First-principles data

1. CaCo2GeSi [I4mm, tetragonal]: DFT (r2SCAN) near-Fermi-level density of states (DOS, window half-width ≈ 0.2 eV) 0.357 states/eV per atom, direction-averaged Drude plasma frequency 3.917 eV, free-carrier plasma energy in the ab plane 3.497 eV, intraband plasma energy for polarisation parallel to the c axis 4.644 eV, ρ × λ (directional average) 17.57 10⁻¹⁶ Ω m², ρλ perpendicular to the c-axis 20.39 10⁻¹⁶ Ω m²
2. PtSe3TeTi [P3m1, trigonal], at the lattice parameters of HfPtSe3Te: HSE06+D3(BJ) near-Fermi-level density of states (DOS, window half-width ≈ 0.2 eV) 0.237 states/eV per atom
3. Ni2CuAl3 [Cmmm], at 20 GPa: hybrid DFT (HSE06) near-Fermi-level density of states (DOS, window half-width ≈ 0.2 eV) 0.194 states/eV per atom
4. MnTe [P42/mnm, tetragonal]: PBEsol+SOC (remark: not the ground state) near-Fermi-level density of states (DOS, window half-width ≈ 0.2 eV) 0.379 states/eV per atom, highest spin moment of any atom 4.336 μ_B, largest absolute orbital contribution to an atom's magnetic moment 0.021 μ_B; vs measured: MnTe (hexagonal NiAs type, P63/mmc): ordered moment 4.8 μB (for Mn, neutron diffraction)
5. Co3Ge2Sn2 [Immm, orthorhombic]: DFT (LDA) near-Fermi-level density of states (DOS, window half-width ≈ 0.2 eV) 0.762 states/eV per atom, spin polarization near E_F -16.37 %, highest spin moment of any atom 0.277 μ_B
6. Ta4CP [C2/m]: GAM near-Fermi-level density of states (DOS, window half-width ≈ 0.2 eV) 0.406 states/eV per atom
7. Cu3V [I4/mmm, tetragonal], at the lattice parameters of VNi3: hybrid DFT (HSE06) near-Fermi-level density of states (DOS, window half-width ≈ 0.2 eV) 0.317 states/eV per atom, spin polarization near E_F 17.37 %, highest spin moment of any atom 2.027 μ_B
8. SSeTe2Zr2 [P3m1, trigonal], -0.8% [11-20] uniaxial strain: LAK near-Fermi-level density of states (DOS, window half-width ≈ 0.2 eV) 0.453 states/eV per atom
9. Al6TaW [C2/m, monoclinic]: hybrid DFT (HSE06) near-Fermi-level density of states (DOS, window half-width ≈ 0.2 eV) 0.322 states/eV per atom
10. Ag2Ga3 [P-3m1, trigonal]: DFT (r2SCAN) near-Fermi-level density of states (DOS, window half-width ≈ 0.2 eV) 0.377 states/eV per atom
11. beta-Br3Ti, 1 GPa: r2SCAN+D3(BJ) (remark: doubtful: the k-mesh, or the interpolation on it, may be too coarse) near-Fermi-level density of states (DOS, window half-width ≈ 0.2 eV) 0.737 states/eV per atom, spin polarization near E_F 59.44 %, highest spin moment of any atom 0.145 μ_B
12. A15 Cr3Si, (111) in-plane biaxial strain of -1%: DFT-PBEsol near-Fermi-level density of states (DOS, window half-width ≈ 0.2 eV) 0.654 states/eV per atom, strain-induced change in total energy 3.664 meV atom⁻¹, half-trace of the in-plane stress tensor (compression negative) -5.425 GPa
13. BaCa4Cd [P4/mmm]: DFT (r2SCAN) near-Fermi-level density of states (DOS, window half-width ≈ 0.2 eV) 1.076 states/eV per atom
14. S2Sb3 [I4/mmm, tetragonal]: optB88-vdW near-Fermi-level density of states (DOS, window half-width ≈ 0.2 eV) 0.357 states/eV per atom
15. Ni5Pt [P-6m2, hexagonal], ε_biax = +1.5% in the (0001) plane, all other strains zero: DFT (r2SCAN) near-Fermi-level density of states (DOS, window half-width ≈ 0.2 eV) 1.375 states/eV per atom, spin polarization near E_F -77.12 %, highest spin moment of any atom 0.875 μ_B, strain-induced change in total energy 8.358 meV atom⁻¹, half-trace of the in-plane stress tensor (compression negative) 7.202 GPa
16. HfScZn2 [Fm-3m, cubic]: DFT (r2SCAN) near-Fermi-level density of states (DOS, window half-width ≈ 0.2 eV) 0.806 states/eV per atom, mean Fermi velocity ⟨v_F⟩ 2.726 10⁵ m/s, direction-averaged Drude plasma frequency 3.360 eV, ρ × λ (directional average) 15.32 10⁻¹⁶ Ω m²